## GeF2 (P212121), -4.5% biaxial strain in the (100) plane, other dimensions held
LDA results
theoretical smallest direct gap: 4.250 eV

## HfO$_{2}$ (No. 29), uniaxial strain ε = +1.6% along [010]
rev-vdW-DF2 results
volume: 11.0 Å³ per atom
experiment: unstrained HfO2 (P21/c): volume = 11.53 Å³/atom (diffraction)

## cubic perovskite HfPbO$_{3}$
HSE06 results
theoretical band gap: 3.53 eV
experiment: HfPbO3 (perovskite, Pbam): band gap = 3.4 eV (optical measurement)

## TaNb3Se6 (Pm), -1% biaxial strain in the (001) plane
PBE results
density of states within about 0.2 eV of the Fermi level: 0.474 states/eV per atom
energy relative to the unstrained cell: 1.547 meV/atom
mean in-plane stress, positive in tension: -1.294 GPa

## CoScLa$_{2}$O$_{6}$ (No. 123), pressurized to 3 GPa
PET-OMat-S (machine-learned potential) results
volume: 12.2 Å³ per atom

## pyrite-type SnO$_{2}$, pressurized to 2 GPa
HSE06@PBE results
theoretical smallest direct gap: 2.318 eV
experiment: SnO2 (P42/mnm) at ambient pressure: band gap = 3.6 eV (bulk)

## β-quartz SiO$_{2}$, (10$\bar{1}$0) biaxial strain, ε = -1.5%
PBE results
remark: doubtful
energy relative to the unstrained cell: 4.439 meV/atom

## nickeline (NiAs) (P63/mmc), +1% biaxial strain in the (10-10) plane
PBEsol results
density of states within about 0.2 eV of the Fermi level: 0.560 states/eV per atom
mean Fermi velocity: 5.484 10⁵ m/s
energy relative to the unstrained cell: 1.527 meV/atom
mean in-plane stress, positive in tension: 1.729 GPa